With HSE12s, we obtain for a (1 0 0) slab of Sc5SiTe4 [I4/m, no. 87] (9.1 Å film) (remark: doubtful: it includes the strain energy of another functional's geometry) a surface energy of 0.87 J/m2.

Calculations on CsCl-type potassium fluoride with PBEsol yield a volume of 16.1 Å³/atom. Measurements on KF (Fm-3m) find a volume of 19.11 Å³/atom (diffraction).

With OFR2, we obtain for neutral antisite La on the Pt sublattice in La3Pt2Si4 [C2/m, no. 12] (27-atom cell, from the pure elements) (remark: doubtful: it includes the strain energy of another functional's geometry) a formation energy of 3.52 eV.

Calculations on a (100) film of Cs2MoOF5 (about 10 Å thick ({110} on the underlying cubic axes), with Cl for the outermost F) with PBEsol yield an ionization energy of 5.03 eV.